Within DFT-PBE, ZnAl2O4 in Fd-3m, No. 227 (with the lattice vectors of ZnGa2O4) is found to have a B0 of 118 GPa. In experiments on unstrained ZnAl2O4 (normal spinel, Fd-3m), the bulk modulus is 202 GPa (powder).